## ordered Cd0.5Zn0.5Se in I-42d
PBEsol results
computed widest gap near the Fermi level: 0.783 eV
computed gap between filled and empty levels: 0.783 eV
experiment: Cd0.5Zn0.5Se (alloy, F-43m): band gap 2.1 eV (experimental value quoted from Adachi's 2009 compilation)